First-principles data

PET-OMAD-S (machine-learned potential) predicts that Ta3CN2 [C2/m, No. 12] (+1% uniaxial strain along [100]) has a volume per atom of 10.7 Å³/atom.
PET-OMat-S (machine-learned potential) gives Fe2Co3Ni3 [P-4m2, No. 115] a volume per atom of 11.0 Å³/atom.
PET-OMAD-S+D3(BJ) (machine-learned potential) gives GaSe [P-6m2, No. 187] a volume per atom of 22.9 Å³/atom. Experimentally, it has a volume of 24.14 Å³/atom (diffraction).
PET-OMAD-S (machine-learned potential) predicts that W3O8 [Cmmm, No. 65] has a volume per atom of 11.4 Å³/atom.
PBE predicts that ordered Hf0.5Zr0.5C [R-3m, No. 166] has a volume per atom of 12.8 Å³/atom.
PBE predicts that Hf3FeSi3 [Pnma, No. 62] has a volume per atom of 16.1 Å³/atom.
Tersoff (force field) predicts that ordered Ge0.2Si0.8 [R-3m, No. 166] has a volume per atom of 20.5 Å³/atom.
WC gives γ-P3N5 (at 6 GPa) a volume per atom of 8.9 Å³/atom. Experimentally, P3N5 (Imm2) at ambient pressure has a volume of 9.25 Å³/atom (diffraction).